crystal; symmetry; case; method; computed band gap [eV]; lab value
Ti5SSe5Te4; P3m1, trigonal; -; optB86b-vdW; 0.00; -
vacancy-ordered double perovskite Cs2PdI6; -; ε_[110] = +1%, uniaxial; HSE06; 0.46; -
CdHgSTe; P3m1; +1% uniaxial strain along [0001], other dimensions held; PBE; 0.00; -
NbSeTe; P-6m2, hexagonal; -; vdW-DF2; 0.00; -
wurtzite InN; -; ε_[0001] = +1.5%, uniaxial; HSE06; 0.31; unstrained InN (P63mc): band gap = 0.7 eV (approximate)
AgBaF3; Pm-3m, cubic; -; GW (G0W0@PBE); 2.19; -
TlBiSe2; R-3m, rhombohedral; -; r2SCAN; 0.47; -
ordered Hf0.5Zr0.5O2; Pc, monoclinic; -; PBE0@PBE; 6.69; -
MgMnSe2; P-4m2, tetragonal; -; AM05+U; 2.48; -
HfSn3S7Se; P3m1, trigonal; at p = 6 GPa; HSE06@PBE; 1.10; -
MgSiN2; R3m, rhombohedral; using the MgGeN2 cell parameters; PBE+D3(BJ); 1.08; unstrained MgSiN2 (Pna21): band gap = 5.6 eV (X-ray emission and absorption)
wurtzite HgS; P63mc, hexagonal; -; PBEsol+U; 0.00; HgS (α (trigonal)): band gap = 2.0 eV
B1 CsBr; -; -; GW (G0W0@LDA); 6.60; CsBr (Pm-3m): band gap = 7.3 eV
rutile GeO2; -; biaxially strained by -1% in the (100) plane; HSE06@PBE; 3.16; unstrained GeO2 (rutile, P42/mnm): band gap = 4.68 eV
Cu2InGaO4; P-3m1, trigonal; biaxially strained by +2% in the (10-10) plane; HSE06; 1.51; -
LaScO3; P3m1, trigonal; at p = 4.5 GPa; GW (G0W0@PBE); 5.44; LaScO3 (Pnma) at ambient pressure: band gap = 6.0 eV (onset of optical conductivity)
CSiO4; P-3m1, trigonal; -; PBE; 1.67; -
AuI; P42/ncm, tetragonal; +4.5% (001) biaxial strain, out-of-plane dimension fixed; LDA; 1.35; -
tetragonal rutile SnO2; -; biaxially strained by +2% in the (001) plane; HSE06@PBE; 2.52; unstrained SnO2 (rutile, P42/mnm): band gap = 3.7 eV (0 K)
spinel CdIn2S4; -; -; r2SCAN; 1.58; band gap = 2.3 eV (thiospinel, powder, UV-vis/NIR diffuse reflectance)
MoSSe; -; sheet; HSE06@PBE; 2.23; -
Pt4S3Se5; P3m1; +2.4% biaxial strain in the (0001) plane; r²SCAN+D3(BJ); 0.00; -
GeTiO3; Amm2, orthorhombic; -; r²SCANh; 3.03; -
Mg2Zn4S3Se3; P3m1, trigonal; -; r2SCAN; 2.27; -